Computed values

Formula, Symmetry, Functional, Result, lab value
cuprite (Cu2O), -, GGA-PBE, shear modulus (Hill average) 5.74 GPa; Young's modulus (Hill average) 16.94 GPa; elastic constant C11 119.8 GPa; elastic constant C12 109.6 GPa; elastic constant C44 6.23 GPa, "shear modulus 10.3 GPa (Cu2O type, 293 K, Hill average from single-crystal elastic constants, ultrasonic pulse), Young's modulus 30.12 GPa, C11 121 GPa (cuprite, simple cubic, quoted earlier experiment), C12 108.6 GPa (cuprite, 293 K), C44 12.1 GPa (pulse-echo)"
TaWMo4P6, Pmm2, GGA-PBE, calculated band gap 0.00 eV, -
NbAlPb2O6, "P4/mmm, tetragonal", MACE-MPA-0 (machine-learned potential), bulk modulus 166 GPa, -
Ge3N4, P31c, GGA-PBE, mean electron effective mass 0.24 electron masses, -